DFT results

Ga3AlNP3 (space group Pmm2) was studied in DFT-LDA, where its average volume per atom equals 17.3 Å3/atom.
Cs2Cd2SPo2 (space group C2/m) (+1% uniaxial strain along [001]) was studied in r2SCAN meta-GGA, where its average volume per atom equals 40.1 Å3/atom.
Al2BAs3 (space group P3m1) (at 1.5 GPa) was studied in DFT (PBEsol), where its average volume per atom equals 19.5 Å3/atom.
Within DFT (PBEsol), CuTa2Sb3 (space group P-4m2) is found to have an average volume per atom of 19.3 Å3/atom.
Au2Ga2SeTe3 (space group C2) was studied in DFT-LDA, where its average volume per atom equals 27.3 Å3/atom.
ScGaAl2N4 (space group Cmmm) (+2.4% uniaxial strain along [100]) was studied in PET-OMat-S (machine-learned potential), where its average volume per atom equals 9.8 Å3/atom.
Within r2SCAN meta-GGA, ordered Hf1.5Ti0.5Rh (space group P4mm) (-0.75% biaxial strain in the (001) plane) is found to have an average volume per atom of 17.6 Å3/atom.
WAs2 (space group C2/m) (+0.5% biaxial strain in the (001) plane) was studied in r2SCAN meta-GGA, where its average volume per atom equals 17.1 Å3/atom.
PbSn2ZnSe4 (space group Cm) was studied in HSE06 hybrid DFT, where its average volume per atom equals 28.7 Å3/atom.
Within CHGNet 0.3.0+D3(BJ) (machine-learned potential), LiSO3F (space group C2/m) (-0.75% biaxial strain in the (001) plane) is found to have an average volume per atom of 12.1 Å3/atom. Experimentally, unstrained LiSO3F (C2/m) has a volume of 13.50 Å³/atom (diffraction).
YAt3 (space group Cmcm) was studied in PET-MAD-S 1.6+D3(BJ) (machine-learned potential), where its average volume per atom equals 39.0 Å3/atom.
Within r2SCAN meta-GGA, Sc5Al3N8 (space group Immm) is found to have an average volume per atom of 10.3 Å3/atom.
Within r2SCAN meta-GGA, Y2Ge2O7 (space group C2/m) is found to have an average volume per atom of 14.1 Å3/atom. As measured, Y2Ge2O7 (P43212) has a volume of 13.01 Å³/atom (295 K, diffraction).
Mg4ZnCd3Al4 (space group P-43m) was studied in PET-OMAD-S (machine-learned potential), where its average volume per atom equals 21.4 Å3/atom.
YAsTe (space group P4/nmm) (at 1.5 GPa) was studied in DFT (PBEsol), where its average volume per atom equals 23.6 Å3/atom.
Within r2SCAN meta-GGA, B2 LuZn is found to have an average volume per atom of 20.7 Å3/atom. When it is measured, the volume is 21.27 Å³/atom (diffraction).
NbVRuC (space group P-3m1) was studied in MACE-MPA-0 (machine-learned potential), where its average volume per atom equals 12.9 Å3/atom.
Within DFT (PBEsol), ThSeF2 (space group Pmmn) is found to have an average volume per atom of 16.9 Å3/atom.
Within HSE06 hybrid DFT, YAgTe2 (space group P212121) is found to have an average volume per atom of 30.0 Å3/atom.
Within LAK, TiV2Ru (space group F-43m) (at 3 GPa) is found to have an average volume per atom of 14.2 Å3/atom.
Within DFT (PBEsol), TaVN2 (space group P31m) is found to have an average volume per atom of 10.2 Å3/atom.
BeTe (space group F-43m) (-2.25% uniaxial strain along [110]) was studied in r2SCAN meta-GGA, where its average volume per atom equals 22.4 Å3/atom.
Within MACE-MPA-0 (machine-learned potential), Ge3Pb3C2 (space group R3m) is found to have an average volume per atom of 22.0 Å3/atom.
Ba3SrNb2O9 (space group P-3m1) was studied in DFT (PBEsol), where its average volume per atom equals 15.5 Å3/atom. In the lab, Ba3SrNb2O9 (P63/mmc) shows a volume of 16.33 Å³/atom (diffraction).
Within r2SCAN meta-GGA, BaSrCa2N8 (space group P2) is found to have an average volume per atom of 14.8 Å3/atom.
Within MS-PBEl, NbRh3Cd2 (space group P4/mmm) is found to have an average volume per atom of 16.3 Å3/atom.
Within DFT (PBEsol), PbGe3Si2N8 (space group R-3m) is found to have an average volume per atom of 10.2 Å3/atom.
Within MACE-MPA-0 (machine-learned potential), ScIn2AlN4 (space group Cmmm) (at 4.5 GPa) is found to have an average volume per atom of 11.3 Å3/atom.
wurtzite SiC (+1.6% biaxial strain in the (11-20) plane) was studied in WC, where its average volume per atom equals 10.8 Å3/atom. As measured, unstrained SiC (P63mc) has a volume of 10.34 Å³/atom (diffraction).
Within HSE06 hybrid DFT, Rh3Pd3Zn3InGa2 (space group Cmm2) is found to have an average volume per atom of 14.4 Å3/atom.
Within r2SCAN0, RbIn2ClBr2 (space group I4/mmm) is found to have an average volume per atom of 36.6 Å3/atom.
1T-NbS2 was studied in rVV10, where its average volume per atom equals 19.9 Å3/atom.